We ran r2SCAN on BaSrCa2I8 [Immm] and found that its E_form is -2.05 eV/atom.

When Ga2SiTe [I-42d] is calculated with PET-OMAD-S (machine-learned potential), the E_form is -0.12 eV/atom.

When Bi4HgSn2Zn [I-4] is calculated with HSE06, the N(E) within ~0.2 eV of E_F is 0.051 states/eV per atom.

When Cl6GeKTl [F-43m] is calculated with r2SCANh, the average volume per atom is 26.0 Å^3/atom.

When AuGaTi [F-43m] (on the lattice of HfAuGa) is calculated with r2SCAN, the softest optical mode frequency at q = 0 (negative if unstable) is 150.4 1/cm.

When LaLuO3 (lanthanum lutetium oxide) [Pmn21] is calculated with MACE-MPA-0+D3(BJ) (machine-learned potential), the E_form is -3.66 eV/atom.

When IrMo6Pt [P4/mmm] is calculated with LDA, the N(E) within ~0.2 eV of E_F is 0.901 states/eV per atom.

We ran PBEsol on BrClPb3S2 [Cm] and found that its electron effective mass is 0.30 m0.

When AlPdRhZn [P4mm] is calculated with PBEsol, the softest optical mode frequency at q = 0 (negative if unstable) is 126.1 1/cm.

We ran MS-PBEl on Zr2Se [P63/mmc] and found that its theoretical bandgap is 0.00 eV.

We ran AM05 on MgCdPt2O6 [R3] (remark: doubtful) and found that its ⟨ε_∞⟩ is 11.16 and its orientationally averaged refractive index in the long-wavelength limit is 3.341.

We ran MS-B86bl on BaMgSr [F-43m] (on the lattice of BaSrIn) and found that its N(E) within ~0.2 eV of E_F is 1.604 states/eV per atom and its Fermi velocity averaged over the Fermi surface is 2.627 10⁵ m/s.

We ran vdW-DF2 on In2Al2AsSb3 [Pmm2] and found that its θ_D from elastic constants is 225.8 K.

We ran PET-MAD-S 1.6 (machine-learned potential) on A-type lanthana (+3.6% shear strain between [1-100] and [0001]) and found that its direction-averaged lattice contribution to the thermal conductivity at 300 K is 2.843 W/(m K), its lattice thermal conductivity κ_⊥ (normal to c) at 300 K is 2.915 W/(m K), its lattice thermal conductivity in the c direction at 300 K is 2.699 W/(m K) and its directionally averaged lattice thermal conductivity at 300 K without isotope scattering is 2.844 W/(m K).

When CaIr2Zr2 [I4/mmm] (-1.5% biaxial strain in the (001) plane) is calculated with HSE06, the N(E) within ~0.2 eV of E_F is 0.511 states/eV per atom, the strain energy per atom is 5.232 meV/atom and the direction-averaged in-plane stress σ_ip (positive for tension) is -2.719 GPa.

When AgNa2O4P [I-42m] is calculated with AM05, the theoretical bandgap is 1.74 eV.

We ran vdW-DF3-opt1 on S6SnTiZr [P3m1] and found that its electron effective mass is 0.80 m0.

When Br5ClKV [Imm2] is calculated with PBEsol+DMFT, the maximum dynamically screened moment of a d shell in the paramagnetic state is 0.102 μ_B and the maximum instantaneous local moment of a d shell is 1.635 μ_B.

We ran PBEsol+U on BaCa2ZnO4 [Cmmm] and found that its theoretical bandgap is 2.12 eV.

We ran r2SCAN on Mg2N3V [C2/c] (on the lattice of Mg2TaN3) and found that its avg. NN distance r_NN is 1.952 angstrom and its average of the 5 shortest interatomic distances from the V site is 1.976 angstrom.

When La2PdGa [P4/mmm] is calculated with PBEsol, the θ_D from elastic constants is 180.1 K.

We ran PET-MAD-S 1.6 (machine-learned potential) on Au5Ba [F-43m] and found that its average volume per atom is 21.7 Å^3/atom. Experiment gives Au5Ba (P6/mmm) a volume of 21.23 Å³/atom (diffraction).

We ran PBEsol on CuSn2As3 [Cc] and found that its incompressibility is 63 GPa.

We ran MACE-MPA-0 (machine-learned potential) on Au2Si5Sr2Zn [Amm2] and found that its softest optical mode frequency at q = 0 (negative if unstable) is 60.70 1/cm.